First-principles data

Nb4Co3PtSi8 [I-42m]; PET-OMat-S (machine-learned potential); atomic volume: 14 Å³ per atom
CaO2 (calcium dioxide) [Fm-3m, no. 225]; DFT-PBEsol (remark: doubtful: a missing or small moment may come from starting with too little spin, or none); enthalpy of formation: -1.3 eV/atom [observed: CaO2 (C11, I4/mmm): formation enthalpy -652.7 kJ/mol (298.15 K)]
FeAl (iron monoaluminide) [R-3m, no. 166]; DFT-r2SCAN (remark: not the ground state); theoretical energy band gap: 0.0 eV [observed: FeAl (Pm-3m): band gap 0 eV (metallic, no gap)]
AgBiSb2Te4 [Cmmm, no. 65]; DFT-r2SCAN; theoretical energy band gap: 0.0 eV
Y4SnWS2 [P2/m]; PET-OMAD-S (machine-learned potential); bulk modulus K: 83 GPa
SrTaSb2 [R-3m, no. 166]; DFT-r2SCAN; enthalpy of formation: -0.4 eV/atom
Ga3Cd2 [R-3m]; DFT-HSE06; enthalpy of formation: 0.1 eV/atom
CaHfO3 (calcium hafnium oxide) [R-3, no. 148]; HLE17; CBM effective mass: 1.87 m_0
Ni5In3 [Cmmm, no. 65], +0.8% biaxial strain in the (010) plane; DFT-HSE06; atomic volume: 14 Å³ per atom
Fe5Pt2PdNi2 [P4/mmm, no. 123], +1.2% biaxial strain in the (100) plane; DFT-r2SCAN; theoretical energy band gap: 0.0 eV
C4H5F3O3 [P-1], at 6 GPa; HSE06+D3 (remark: doubtful); CBM effective mass: 4.02 m_0
NaBi2S3F [P2_1/m, no. 11]; DFT-HSE06; strong optical absorption onset E_onset at 10 μm⁻¹: 2.904 eV; reflectivity at 589 nm: 28.67 %; n at 589 nm: 3.305; k (589 nm): 0.000; n at 193 nm: 1.279; k (193 nm): 2.139
PdZn2 [C2/m], on the lattice of PdAu2; SG4; N(E) within ~0.2 eV of E_F: 0.377 states/eV per atom
C14H12Ag2F6N4S4 [P-1, no. 2]; r2SCAN+D3(BJ); theoretical minimum direct energy gap: 1.713 eV
C18H10Cl2O2Se2 [P-1, no. 2]; HSE06+D3(BJ) (remark: doubtful); CBM effective mass: 5.08 m_0
C4O2S4 [P21/c], at 0.5 GPa; r2SCAN+D3(BJ); hole eff. mass (directional harmonic avg.): 2.933 m_0
CuNb2Sb3 [P-4m2, no. 115]; r2SCAN+SOC; N(E) within ~0.2 eV of E_F: 0.541 states/eV per atom
Li9BiSb2 [Immm, no. 71], +0.75% biaxial strain in the (001) plane; DFT-HSE06 (remark: doubtful); CBM effective mass: 0.34 m_0
MnRh4Au [P-1, no. 2]; DFT-r2SCAN; atomic volume: 14 Å³ per atom
Li4HF3 [Pm-3m], +1.5% uniaxial strain along [111]; TPSSh; theoretical minimum direct energy gap: 8.264 eV
Y2ScBN4 [I-4m2]; DFT-PBEsol; enthalpy of formation: -1.0 eV/atom
FeCoPd6 [P4/mmm], -2.25% biaxial strain in the (001) plane; DFT-PBEsol; unit-cell edge length a: 3.724 Å; lattice constant c: 7.854 Å; mass per unit volume: 11.49 g/cm³; average nearest-neighbour interatomic distance: 2.633 Å; shortest Co nearest-neighbour distance: 2.633 Å; maximum distance from Co to its first-shell neighbors: 2.702 Å
Ti3TaTl2C2 [P3m1]; DFT-r2SCAN; mass per unit volume: 10.23 g/cm³; average nearest-neighbour interatomic distance: 2.359 Å; unit-cell edge length a: 3.160 Å; lattice constant c: 14.21 Å; Tl-site bond length averaged over the 12 nearest neighbours: 3.098 Å
Hf3Pt2NiAl3 [P-62m, no. 189]; DFT-HSE06; atomic volume: 17 Å³ per atom
MnGa2Se4 (manganese selenogallate) [I-4, no. 82]; DFT-PBEsol; magnetic moment per atom: 0.7 μB/atom
SrCa4Ag5 [P4/mmm], -0.5% biaxial strain in the (001) plane; PET-OMat-S (machine-learned potential); atomic volume: 27 Å³ per atom
Co7SnAl4 [P-3m1]; DFT-PBEsol; lowest zone-center optical phonon frequency (negative if imaginary): 81.18 cm-1
CrRuIr2 [P4/mmm, no. 123]; SCAN (remark: doubtful); magnetic moment per atom: 0.2 μB/atom
BaPbSc4O8 [F-43m, no. 216]; G0W0+BSE; index of refraction at 589 nm (excitons included): 2.139
PtHgF6 [R-3, no. 148]; SevenNet-l3i5+D3(BJ) (machine-learned potential); lowest zone-center optical phonon frequency (negative if imaginary): 85.32 cm-1
epsilon-titanium(II) oxide, -1.5% biaxial strain in the (0001) plane; DFT (LDA); theoretical energy band gap: 0.0 eV
trirutile lithium hexafluorotitanate, at 9 GPa; DFT-HSE06; theoretical energy band gap: 6.8 eV